- Cu1 O3 Pt1 in Cmmm: MACE-MPA-0 (machine-learned potential) formation energy from the elements -0.66 eV/atom
- LiTi2C in R-3m: PBEsol formation energy from the elements -0.38 eV/atom
- Ag3 As1 Se3 in R3c: r²SCAN formation energy from the elements -0.14 eV/atom; vs expt.: formation enthalpy = -101.8 kJ/mol (powder, 298 K, EMF with solid electrolyte)
- Hf3 Nb1 Se8 in P-6m2: r²SCAN+D3(BJ) formation energy from the elements -1.26 eV/atom
- Cu1 Ga2 Mg6 in P-62m: PBEsol formation energy from the elements -0.12 eV/atom
- Ag1 O4 Sb1 Zn1 in I-4: HSE06 formation energy from the elements -1.05 eV/atom
- Ge1 Hf2 In1 in P4/mmm: LDA (remark: doubtful: it includes the strain energy of another functional's geometry) formation energy from the elements -0.39 eV/atom
- VCrNi12In2 in I4/mmm: r²SCAN formation energy from the elements -0.09 eV/atom
- Zr5MoCu2 in I4/mmm: r²SCAN formation energy from the elements 0.00 eV/atom
- Co5 Ni2 in C2/m: r²SCAN (remark: doubtful: it includes the strain energy of another functional's geometry) formation energy from the elements -0.01 eV/atom
- As3 Ga1 In5 Sb3 in Pmm2: PBEsol formation energy from the elements -0.12 eV/atom
- YGa in Cmcm: r²SCAN formation energy from the elements -0.78 eV/atom; vs expt.: formation enthalpy = -140 kJ/mol (powder, high-temperature direct synthesis calorimetry)
- Cl5 Rb2 Ti1 in P4/mmm: SevenNet-l3i5 (machine-learned potential) formation energy from the elements -1.84 eV/atom
- Ni2PdCuSn4 in P-3m1: PBEsol formation energy from the elements -0.30 eV/atom
- C<sub>6</sub>H<sub>6</sub>BrN in P2<sub>1</sub>/m: vdW-DF2 (remark: doubtful: it includes the strain energy of another functional's geometry) formation energy from the elements -0.14 eV/atom
- epsilon-TaN in P-62m: SCAN formation energy from the elements -1.31 eV/atom; vs expt.: TaN (phase not stated): formation enthalpy = -58.2 kcal/mol, or -1.26 eV/atom (298 K)
- Ag1 Bi1 Se4 Si1 in C2, C2 ordered phase: PBEsol formation energy from the elements -0.24 eV/atom
- Hf1 Mg1 O1 Sc2 in P4/mmm: HSE06 (remark: doubtful: it includes the strain energy of another functional's geometry) formation energy from the elements -1.13 eV/atom
- Pt2 S1 Se5 V1 in P3m1, in the ferromagnetic phase: LDA (remark: doubtful: it includes the strain energy of another functional's geometry) formation energy from the elements -0.43 eV/atom
- Nb2 O8 V1 W1 in Cmmm: r²SCAN (remark: not the ground state) formation energy from the elements -2.58 eV/atom
- FeCoPtMn5 in Pmm2: r²SCAN (remark: doubtful: it includes the strain energy of another functional's geometry) formation energy from the elements 0.24 eV/atom
- Sc1 Y1 Zn6 in P4/mmm: mBEEF (remark: doubtful: it includes the strain energy of another functional's geometry) formation energy from the elements -0.25 eV/atom
- Ag1 Sb1 Sn1 in R-3m: PET-OMat-S (machine-learned potential) (remark: doubtful: it relaxed to a cell whose proportions differ from the given one's by over 8%) formation energy from the elements 0.06 eV/atom
- InGa3As2Sb2 in Pmm2: PET-OMat-S (machine-learned potential) formation energy from the elements -0.19 eV/atom